Simulation summary

Calculations on PbSnSSe [No. 38] (+0.8% [100] uniaxial strain) with rev-vdW-DF2 yield a V/N of 26.6 Å³/atom. With GGA-PBEsol, we obtain for Cd3Mn2Te5 [R-3m] (no spin) a V/N of 23.0 Å³/atom. With GGA-PBEsol, we obtain for Sn6PAs3 [No. 166] a V/N of 29.3 Å³/atom. Calculations on Ta5NbC6 [Pmmm] with GGA-PBEsol yield a V/N of 10.9 Å³/atom. With PET-OMat-S (machine-learned potential), we obtain for BAl5N5P [No. 156] (+2.4% [0001] uniaxial strain) a V/N of 11.1 Å³/atom. With PET-OMat-S (machine-learned potential), we obtain for SnGeSi2O8 [P1] (-1.5% biaxial strain in the (001) plane) a V/N of 16.8 Å³/atom. Calculations on B2 MnZn [Pm-3m] with PET-OMat-S (machine-learned potential) yield a V/N of 13.6 Å³/atom. As measured, it has a volume of 14.47 Å³/atom (diffraction). With GGA-PBEsol, we obtain for Ga2AlAs3 [Cm] a V/N of 22.8 Å³/atom. With DFT-LDA, we obtain for GeSnC2 [No. 187] a V/N of 16.2 Å³/atom. Calculations on TiO2(B) [C2/m] (+1.6% biaxial strain in the (001) plane) with Buckingham (force field) yield a V/N of 12.2 Å³/atom. Experimentally, unstrained TiO2 (P42/mnm) has a volume of 10.39 Å³/atom (300 K, diffraction). With PET-MAD-S 1.6 (machine-learned potential), we obtain for GeSiO4 [No. 44] (5 GPa) a V/N of 16.3 Å³/atom. Calculations on Ca2OsH6 [No. 225] (+1% biaxial strain parallel to (110)) with GGA-PBE yield a V/N of 10.8 Å³/atom. Calculations on V2O3 (vanadium(III) oxide) [No. 166] (8 GPa) with PET-OMAD-S (machine-learned potential) yield a V/N of 14.9 Å³/atom. Experiment gives V2O3 (R-3c) at ambient pressure a volume of 9.91 Å³/atom (diffraction). Calculations on Cu2O (copper(I) oxide) [No. 224] (+1.6% biaxial strain parallel to (110)) with PET-MAD-S 1.6 (machine-learned potential) yield a V/N of 12.8 Å³/atom. When unstrained Cu2O (Pn-3m) is measured, the volume is 12.97 Å³/atom (diffraction). Calculations on CsNa2Fe2F7 [I4/mmm] with PBE+U yield a V/N of 15.3 Å³/atom. Calculations on Ti2TaNi2Al11 [No. 99] (+2% biaxial strain parallel to (100)) with EAM (force field) yield a V/N of 16.2 Å³/atom.